Calculations on BiNbO₄ (bismuth niobate) (Cmc2₁) (-1% uniaxial deformation along [100]) with HSE06 yield an a of 3.853 Å, a b-axis lattice constant of 15.21 Å, a lattice parameter c of 5.692 Å, a density ρ of 7.283 g/cc, an average nearest-neighbor distance of 1.999 Å and a minimum first-shell coordination distance d_min of Bi of 2.238 Å. Measurements on unstrained BiNbO4 (phase not stated) find a density of 7.297 g/cm³ (from XRD lattice parameters). Calculations on Ba₆CaMg₄Sr₅ (C2/m) with r2SCAN yield an a of 8.496 Å, a b-axis lattice constant of 21.96 Å, a lattice parameter c of 8.495 Å, a density ρ of 2.932 g/cc, an average nearest-neighbor distance of 3.802 Å and a β (conventional cell) of 90.13 degrees. With r2SCAN, we obtain for CrMnO₈Sb₂ (Cmmm) an a of 6.425 Å, a b-axis lattice constant of 6.749 Å, a lattice parameter c of 6.096 Å, a density ρ of 6.011 g/cc, an average nearest-neighbor distance of 1.974 Å and a minimum first-shell coordination distance d_min of Sb of 1.973 Å. Calculations on As₃GaIn₃N (R3m) (external pressure of 4 GPa) with r2SCAN yield an a of 3.988 Å, a lattice parameter c of 39.79 Å, a density ρ of 5.935 g/cc, an average nearest-neighbor distance of 2.395 Å, a minimum first-shell coordination distance d_min of In of 2.135 Å and a distance from indium to the furthest atom in its first coordination sphere of 2.568 Å. Calculations on F₂O₆ScSe₂Y (Pm) (+1.6% (010) biaxial strain) with r2SCAN yield an a of 4.321 Å, a b-axis lattice constant of 6.811 Å, a lattice parameter c of 6.530 Å, a density ρ of 3.693 g/cc, an average nearest-neighbor distance of 1.853 Å and a minimum first-shell coordination distance d_min of Y of 2.156 Å. Calculations on Y2CoNi (P4/mmm) with r2SCAN yield an a of 3.389 Å, a lattice parameter c of 6.728 Å, a density ρ of 6.349 g/cc and an average nearest-neighbor distance of 2.927 Å. Calculations on TiNbZn4 (F-43m) with r2SCAN yield an a of 7.069 Å, a density ρ of 7.566 g/cc, an average nearest-neighbor distance of 2.643 Å, a minimum first-shell coordination distance d_min of Nb of 2.931 Å and a distance from niobium to the furthest atom in its first coordination sphere of 3.061 Å. With r2SCAN, we obtain for Al₆CuRu₂ (C2/c) (-0.5% uniaxial deformation along [010]) an a of 7.165 Å, a b-axis lattice constant of 12.29 Å, a lattice parameter c of 7.117 Å, a density ρ of 4.808 g/cc, an average nearest-neighbor distance of 2.507 Å and a minimum first-shell coordination distance d_min of Ru of 2.502 Å. Calculations on Hf₂PtS₂Se₄ (Cm) (-1% uniaxial deformation along [001]) with r2SCAN+D3(BJ) yield an a of 13.86 Å, a b-axis lattice constant of 3.681 Å, a lattice parameter c of 8.526 Å, a density ρ of 7.439 g/cc, an average nearest-neighbor distance of 2.512 Å and a minimum first-shell coordination distance d_min of Se of 2.516 Å. With rev-vdW-DF2, we obtain for BiSnTe₃ (R3̄) an a of 7.537 Å, a lattice parameter c of 21.68 Å, a density ρ of 6.639 g/cc and an average nearest-neighbor distance of 2.874 Å. Calculations on stannite-type copper zinc silicon sulfide (+0.8% (110) biaxial strain) with r2SCAN yield an a of 5.228 Å, a lattice parameter c of 10.57 Å, a density ρ of 4.011 g/cc, an average nearest-neighbor distance of 2.213 Å, a minimum first-shell coordination distance d_min of Zn of 2.353 Å and a distance from zinc to the furthest atom in its first coordination sphere of 2.368 Å. Experimentally, unstrained Cu2ZnSiS4 (orthorhombic wurtz-stannite, Pmn21) has a density of 3.94 g/cm³ (observed). With r2SCAN, we obtain for orthorhombic tantalum(V) nitride an a of 3.880 Å, a b-axis lattice constant of 10.28 Å, a lattice parameter c of 10.31 Å, a density ρ of 9.902 g/cc, an average nearest-neighbor distance of 1.998 Å and a minimum first-shell coordination distance d_min of N of 1.951 Å. As measured, it has a = 3.893, b = 10.264, c = 10.264 Å (diffraction, on the paper's own axes) and a density of 9.85 g/cm³. Calculations on PbS₂Sn (Amm2) (+1% (001) biaxial strain) with r2SCAN+rVV10 yield an a of 4.187 Å, a b-axis lattice constant of 4.142 Å, a lattice parameter c of 11.59 Å, a density ρ of 6.443 g/cc, an average nearest-neighbor distance of 2.627 Å and a minimum first-shell coordination distance d_min of Sn of 2.520 Å. Experimentally, unstrained PbS2Sn (teallite, Pnma) has a density of 6.4 g/cm³. With r2SCAN, we obtain for Al₄CuIr₅ (P4/mmm) (-1% (001) biaxial strain) an a of 2.957 Å, a lattice parameter c of 15.07 Å, a density ρ of 14.28 g/cc, an average nearest-neighbor distance of 2.548 Å, a minimum first-shell coordination distance d_min of Cu of 2.600 Å and a distance from copper to the furthest atom in its first coordination sphere of 2.957 Å. With PBEsol, we obtain for Bi₂CuFeO₆ (R3) (remark: not the ground state) an a of 5.500 Å, a lattice parameter c of 13.30 Å, a density ρ of 9.054 g/cc and an average nearest-neighbor distance of 1.994 Å. Calculations on Ni₅Pd (P4/mmm) (ferromagnetic) with r2SCAN yield an a of 2.550 Å, a lattice parameter c of 10.46 Å, a density ρ of 9.759 g/cc and an average nearest-neighbor distance of 2.462 Å. With r2SCAN, we obtain for AsAuC₂Mn₄ (P6̄m2) an a of 2.990 Å, a lattice parameter c of 12.20 Å, a density ρ of 9.071 g/cc and an average nearest-neighbor distance of 2.169 Å. Calculations on Co₆NiTa₂V₂ (P3m1) (-1.5% (0001) biaxial strain) with r2SCAN yield an a of 3.917 Å, a lattice parameter c of 9.953 Å, a density ρ of 11.00 g/cc, an average nearest-neighbor distance of 2.358 Å, a minimum first-shell coordination distance d_min of Co of 2.262 Å and a distance from cobalt to the furthest atom in its first coordination sphere of 2.817 Å. With r2SCAN, we obtain for CoIn3 (P42/mnm) (+1.5% uniaxial strain along [110]) an a of 6.852 Å, a lattice parameter c of 7.043 Å, a density ρ of 8.103 g/cc, an average nearest-neighbor distance of 2.601 Å, a minimum first-shell coordination distance d_min of Co of 2.582 Å and a distance from cobalt to the furthest atom in its first coordination sphere of 2.988 Å. In experiments on unstrained CoIn3 (P42/mnm), a = 6.834, c = 7.092 Å (diffraction). Calculations on C₄HfSi₄Sn (Cm) (+1.5% (001) biaxial strain) with r2SCAN yield an a of 10.41 Å, a b-axis lattice constant of 3.205 Å, a lattice parameter c of 8.520 Å, a density ρ of 5.346 g/cc, an average nearest-neighbor distance of 1.947 Å and a minimum first-shell coordination distance d_min of Si of 1.859 Å. Calculations on Ag₄Pd₂Ti (C2/m) (-0.5% uniaxial deformation along [010]) with r2SCAN yield an a of 9.578 Å, a b-axis lattice constant of 3.707 Å, a lattice parameter c of 6.484 Å, a density ρ of 10.05 g/cc, an average nearest-neighbor distance of 2.713 Å and a minimum first-shell coordination distance d_min of Pd of 2.646 Å. With r2SCAN, we obtain for Ba₂IrO₆Sc (I4/mmm) an a of 5.775 Å, a lattice parameter c of 8.163 Å, a density ρ of 7.415 g/cc and an average nearest-neighbor distance of 2.175 Å. Calculations on ordered NiAl₀.₅In₀.₅ (Pmma) with r2SCAN yield an a of 8.738 Å, a b-axis lattice constant of 4.154 Å, a lattice parameter c of 10.20 Å, a density ρ of 6.976 g/cc, an average nearest-neighbor distance of 2.469 Å and a minimum first-shell coordination distance d_min of Al of 2.397 Å. With r2SCAN, we obtain for F₆KRh (R3̄) an a of 7.373 Å, a lattice parameter c of 7.200 Å, a density ρ of 3.763 g/cc, an average nearest-neighbor distance of 1.991 Å, a minimum first-shell coordination distance d_min of K of 2.816 Å and a distance from potassium to the furthest atom in its first coordination sphere of 2.932 Å. Measurements on it find a = 7.406, c = 7.271 Å (single crystal, 158 K, single-crystal XRD). Calculations on Cu₆InSn (P6̄m2) (-0.75% (0001) biaxial strain) with r2SCAN yield an a of 5.456 Å, a lattice parameter c of 4.303 Å, a density ρ of 9.202 g/cc, an average nearest-neighbor distance of 2.601 Å, a minimum first-shell coordination distance d_min of Cu of 2.559 Å and a distance from copper to the furthest atom in its first coordination sphere of 2.897 Å. Calculations on C₄H₁₀Cl₂N₆O₄Zn (P2₁/c) with r2SCAN yield an a of 8.113 Å, a b-axis lattice constant of 7.333 Å, a lattice parameter c of 11.56 Å, a density ρ of 2.019 g/cc, an average nearest-neighbor distance of 1.215 Å and a β (conventional cell) of 125.0 degrees. Experimentally, C4H10Cl2N6O4Zn (P21/c) has a = 8.02, b = 7.26, c = 11.54 Å (X-ray diffraction, on the paper's own axes). With r2SCAN, we obtain for 4H-germanium carbide (-3% uniaxial deformation along [0001]) an a of 3.235 Å, a lattice parameter c of 10.26 Å, a density ρ of 6.046 g/cc, an average nearest-neighbor distance of 1.943 Å, a minimum first-shell coordination distance d_min of C of 1.937 Å and a distance from carbon to the furthest atom in its first coordination sphere of 1.970 Å. Calculations on FeGaMnV (F4̄3m) (+2.4% uniaxial deformation along [111]) with PBEsol yield an a of 5.710 Å, a density ρ of 8.263 g/cc, an average nearest-neighbor distance of 2.454 Å, a minimum first-shell coordination distance d_min of Mn of 2.452 Å, a distance from manganese to the furthest atom in its first coordination sphere of 2.532 Å and a mean transverse strain ε_trans of -0.582 %. With HSE06+D3, we obtain for α-carbon tetrafluoride (C2/c) (external pressure of 4 GPa) an a of 7.953 Å, a b-axis lattice constant of 3.931 Å, a lattice parameter c of 7.643 Å, a density ρ of 2.787 g/cc, an average nearest-neighbor distance of 1.322 Å and a minimum first-shell coordination distance d_min of F of 1.322 Å. In the lab, CF4 (C2/c) shows a = 8.435, b = 4.32, c = 8.48 Å (diffraction, on the paper's own axes). With r2SCAN, we obtain for Ti3NbZn8 (P3m1) an a of 5.040 Å, a lattice parameter c of 8.083 Å, a density ρ of 7.094 g/cc and an average nearest-neighbor distance of 2.612 Å. Calculations on Rh₅Ta₃ (Cmmm) with r2SCAN yield an a of 7.575 Å, a b-axis lattice constant of 8.128 Å, a lattice parameter c of 3.964 Å, a density ρ of 14.39 g/cc, an average nearest-neighbor distance of 2.675 Å and a minimum first-shell coordination distance d_min of Ta of 2.644 Å. Calculations on pyrite-type RuS2 (Pa-3) with r2SCAN+D3(BJ) yield an a of 5.606 Å, a density ρ of 6.229 g/cc, an average nearest-neighbor distance of 2.231 Å and a minimum nearest-neighbour distance for Ru of 2.350 Å. Experimentally, it has a = 5.59 Å (pyrite) and a density of 6 g/cm³ (laurite, pyrite type).